With r²SCAN+SOC, we obtain for ReIr5 in Cmmm (biaxial ε∥ = +3%, (001) plane) a cell volume per atom of 14.8 A^3/atom. With DFT (PBEsol), we obtain for CsBaGaCl6 in P312 an electron effective mass m* of 0.83 m_0. Calculations on H2P2ZrO6 in P-3m1 with rVV10 yield a lowest ω_opt(Γ) (< 0 if imaginary) of -52.75 cm⁻¹. Calculations on TaMo in Cmme with MS-PBEl yield a ΔHf of -0.08 eV atom⁻¹. With r²SCAN+D3(BJ)-ATM, we obtain for K5LiO2Po in P4/mmm an electron effective mass m* of 0.39 m_0. Calculations on Ba2NbSnO6 in P4/mmm with HSE06 hybrid DFT yield an electronic DOS in a window of about ±0.2 eV centered on the Fermi energy of 0.105 states/eV per atom, a Hill-averaged shear modulus GH of 88.74 GPa, a Young's modulus (Voigt–Reuss–Hill average) of 219.0 GPa, a C11 of 295.9 GPa, a C12 of 84.97 GPa and a C13 of 66.67 GPa. Calculations on CaLa2ZrO6 in R3 with r2SCAN meta-GGA yield a calculated bandgap of 4.96 eV. Calculations on CuScSe2 in I-42d with PET-OMat-S (machine-learned potential) yield a cell volume per atom of 24.6 A^3/atom. With DFT (PBEsol), we obtain for TiSi2-type TiGe2 a resistivity ρ at 300 K of 13.2 uOhm cm. In the lab, it shows a resistivity of 20 μΩ cm. Calculations on Al5P3As2 in R3m with r2SCAN meta-GGA yield a hole eff. mass (directional harmonic avg.) of 0.331 m_0. With HSE06 hybrid DFT, we obtain for Bi2OS2 in Ibam (shear strain of +1.5% between the [100] and [001] directions) a calculated bandgap of 2.10 eV. Measurements on unstrained Bi2OS2 (tetragonal layered, CeOBiS2 type, P4/nmm) find a band gap of 0.99 eV (powder, diffuse reflectance). Calculations on MgHfAuZn in F-43m with MS-PBEl yield an electronic DOS in a window of about ±0.2 eV centered on the Fermi energy of 0.354 states/eV per atom and an average Fermi velocity of 6.977 10⁵ m/s.